DFT results

## wolframite-type magnesium molybdate, Mn dopant on a Mo site (MnMo), site fraction 1/4
HSE06 hybrid DFT results
calculated gap between filled and empty levels: 1.746 eV
net spin moment of the cell: 1 μB
largest spin moment on one atom: 2.335 μB

## Pd2In (Pnma), (001) surface, 4.1 Å film
GGA-PBEsol results
surface energy: 1.46 J/m²

## monoclinic Mn2FeCo5Ni12 (Pm, #6)
r2SCAN meta-GGA results
density: 8.828 g/cm³
mean distance to the nearest neighbour: 2.452 Å
lattice constant a: 7.881 Å
lattice constant b: 3.504 Å
lattice constant c: 7.933 Å
β of the conventional cell: 90.52 °

## orthorhombic HfTi2Ru4Al (Pmmm, #47)
r2SCAN meta-GGA results
energy of formation: -0.83 eV per atom

## orthorhombic In5AlP4Sb2 (Pmm2, #25), neutral Sb-on-In antisite defect (SbIn) (next to 3 P and 1 Sb), 24-atom simulation cell, with respect to the elemental phases
GGA-PBEsol results
defect formation energy: 1.73 eV

## tetragonal Ag2CdGeS4 (I-42m, #121)
r2SCAN meta-GGA results
lattice constant a: 5.610 Å
lattice constant c: 11.70 Å

## Zn2SiO4-V (Imma), As substituting for Si, 1 in 4
GGA-PBEsol results
remark: doubtful: the moment doesn't fit the electron count, so bands are partly filled on this k-mesh
net spin moment of the cell: 0.847 μB
largest spin moment on one atom: 0.176 μB

## orthorhombic Sr2Au3Ga4Sb (C222, #21), In dopant on a Ga site (InGa) (site 1 of 3), site fraction 1/12
r²SCAN+SOC results
density of states within about 0.4 eV of the Fermi level: 0.362 states/eV per atom

## monoclinic Au8CuGe2(010) surface (C2/m, #12), 16.0 Å slab
HISS results
remark: doubtful: it includes the strain energy of another functional's geometry
surface energy: 0.83 J/m²

## Mn2CoSn (F-43m), Ni substituting for Mn (next to 4 Co and 4 Mn), 1 in 16
r2SCAN meta-GGA results
density of states within about 0.4 eV of the Fermi level: 0.672 states/eV per atom
spin polarisation near the Fermi level: -50.75 %
net spin moment of the cell: 61.82 μB
largest spin moment on one atom: 3.579 μB

## MoSTe, Sb substituting for Mo (8-fold site) in a sheet, 1 in 12
GGA-PBEsol results
electron affinity: 5.03 eV

## Cs2AgCoI5Cl (Cm)
GGA-PBEsol results
mean electron mass: 1.25 electron masses

## tetragonal HfAgGe2 (P4/nmm, #129)
r2SCAN meta-GGA results
lattice constant a: 3.844 Å
lattice constant c: 9.602 Å

## Ag4Cu3Al (R3m)
r²SCAN+SOC results
density of states within about 0.4 eV of the Fermi level: 0.273 states/eV per atom

## tetragonal La4InTe3 (I4/mmm, #139)
GGA-PBEsol results
energy of formation: -1.32 eV per atom

## GeSe2 (I-42d), neutral Se-on-Ge antisite, 30-atom cell, Ge-rich
HSE06 hybrid DFT results
remark: doubtful: it includes the strain energy of another functional's geometry
defect formation energy: 3.23 eV

## orthorhombic ReFeP (Pnma, #62)
GGA-PBEsol results
bulk modulus: 318 GPa

## MoSi2-type Ti2Pd, Si dopant on a Ti site (SiTi), site fraction 1/18
r²SCAN+SOC results
remark: doubtful: it includes the strain energy of another functional's geometry
substitution energy: -0.43 eV

## La4YIn5 (P4/mmm), (110) surface, 5.4 Å film
r²SCAN+D3(BJ)+SOC results
work function: 2.92 eV

## monoclinic MgCd2ZnO4 (P2/m, #10)
N12 results
calculated widest gap near the Fermi level: 0.690 eV
calculated gap between filled and empty levels: 0.690 eV

## tetragonal LaZnPO (P4/nmm, #129)
HSE06 hybrid DFT results
lattice constant a: 4.033 Å
lattice constant c: 8.954 Å
density: 5.730 g/cm³
mean distance to the nearest neighbour: 2.425 Å
shortest distance between two atoms: 2.361 Å
experimental value: a = 4.04, c = 8.91 Å

## tetragonal V7Co(100) surface (I4/mmm, #139), 6.2 Å slab
GGA-PBEsol results
surface energy: 2.92 J/m²

## Hf3Zr3GaSb2 (P-62m)
HSE06 hybrid DFT results
density of states within about 0.4 eV of the Fermi level: 0.298 states/eV per atom

## tetragonal Sc2S(101) surface (P4/nmm, #129), 10.1 Å slab
MS-PBEl results
remark: doubtful: it includes the strain energy of another functional's geometry
surface energy: 1.24 J/m²